C4H10BN3 (P21/c): theory against experiment

Volume
- calculated, r²SCAN+rVV10: 8.42 Å³/atom
- measured: 9.30 Å³/atom (203 K, diffraction)